Calculated properties

In experiments on unstrained InGaO3 (P63/mmc), the volume is 11.42 Å³/atom (diffraction). PET-OMat-S+D3(BJ) (machine-learned potential) gives monoclinic InGaO3 (space group Cm) (+2.4% biaxial strain in the (001) plane) a V/N of 12.8 Å3/atom.
Experiment gives Mn3SnC (Pm-3m) an ordered moment of 2.4 μB (cubic antiperovskite, powder, for Mn, neutron diffraction). DFT (LDA) gives Mn3SnC (space group Pm-3m) a density of states within about 0.2 eV of the Fermi energy of 0.830 states/eV per atom, a spin polarization P close to the Fermi level of -36.92 % and a max. atomic spin moment m_s of 0.969 Bohr magnetons.
DFT (r2SCAN) predicts that tetragonal InGaSeTe (space group P4mm) has a calculated E_gap of 0.00 eV.
DFT (PBE) gives TiCoAl2 (space group Fm-3m) a density of states within about 0.2 eV of the Fermi energy of 0.964 states/eV per atom, an average Fermi velocity of 1.967 10⁵ m/s, a spin polarization P close to the Fermi level of 71.83 % and a max. atomic spin moment m_s of 0.651 Bohr magnetons.
PET-OMat-S (machine-learned potential) gives cubic Mn3Ge (space group Pm-3m) a formation energy from the elements of -0.14 eV/atom.
SevenNet-0 (machine-learned potential) gives Al4P3As (space group Cm) a formation energy from the elements of -0.61 eV/atom.
In the lab, SiC (P63mc) shows a volume of 10.34 Å³/atom (diffraction). MEAM (force field) gives 2H-SiC (space group P63mc) a V/N of 10.3 Å3/atom.
DFT (PBE) gives monoclinic SnGe2Se3 (space group Cm) (+0.8% biaxial strain in the (001) plane) a V/N of 25.6 Å3/atom.
In experiments on ZnS (F-43m), the highest zone-centre phonon is 277 cm⁻¹ (Raman scattering at room temperature). DFT (r2SCAN) gives 4H-ZnS (remark: without LO-TO splitting) an ω_max(Γ) of 340 cm⁻¹.
When NbN (Fm-3m) is measured, the volume is 10.57 Å³/atom (diffraction). DFT (PBE) gives rocksalt NbN a V/N of 10.8 Å3/atom.
PET-MAD-S 1.6 (machine-learned potential) predicts that Zr4CdGeC2 (space group P-6m2) has a lowest zone-center optical phonon frequency (negative if imaginary) of 60.95 cm⁻¹.
DFT (PBEsol) gives orthorhombic MoGe2 (space group Pnma) (-1.5% biaxial strain in the (001) plane) a density of states within about 0.4 eV of the Fermi energy of 0.145 states/eV per atom, an E_strained − E_unstrained of 8.472 meV/atom and an average in-plane stress (σ_xx + σ_yy)/2 (tensile > 0) of -5.815 GPa.